Within r2SCAN+rVV10, rhombohedral Ta₃Pd₂ [No. 166] is found to have an energy of formation of -0.1 eV/atom.

Within r2SCAN, orthorhombic BaPt₂In₅ [No. 71] is found to have an energy of formation of -0.7 eV/atom.

tetragonal Cd₂SnSiAs₄ [No. 82] was studied in r2SCAN, where its energy of formation equals -0.2 eV/atom.

tetragonal SrBiS₂F [No. 129] was studied in rev-vdW-DF2, where its energy of formation equals -1.9 eV/atom.

rhombohedral Ni₂FeSbO₆ [No. 146] was studied in r2SCAN+U, where its energy of formation equals -1.5 eV/atom.

orthorhombic Ti₄BN₂ [No. 63] was studied in r2SCAN, where its energy of formation equals -1.4 eV/atom.

cubic CoPt₃ [No. 221] was studied in r2SCAN, where its energy of formation equals -0.1 eV/atom.

Within r2SCAN, tetragonal HgSnAs₂ [No. 122] is found to have an energy of formation of -0.1 eV/atom.

Measurements on Mg4Nb2O9 (P-3c1) find a formation enthalpy of -4424 kJ/mol, or -3.057 eV/atom (powder, DSC heat of reaction of MgO with Nb2O5). corundum-type Mg₄Nb₂O₉ was studied in r2SCAN, where its energy of formation equals -3.0 eV/atom.

cubic Zr₃GeO₈ [No. 215] was studied in r2SCAN, where its energy of formation equals -3.3 eV/atom.

rhombohedral Ca₄Al₂Si₂O₁₁ [No. 167] was studied in r2SCAN, where its energy of formation equals -3.3 eV/atom.

Within r2SCAN, ScNiCu [Pnma] is found to have an energy of formation of -0.3 eV/atom.

Within HSE06, tetragonal HfV₂O₆ [No. 136] is found to have an energy of formation of -2.9 eV/atom.

Within r2SCAN, rhombohedral AlSiP [No. 160] is found to have an energy of formation of -0.4 eV/atom.

Within r2SCAN+rVV10, rhombohedral Li₆CuIn₁₂ [No. 148] is found to have an energy of formation of -0.2 eV/atom.

Within r2SCAN, hexagonal V₂GeC [No. 194] is found to have an energy of formation of -0.5 eV/atom.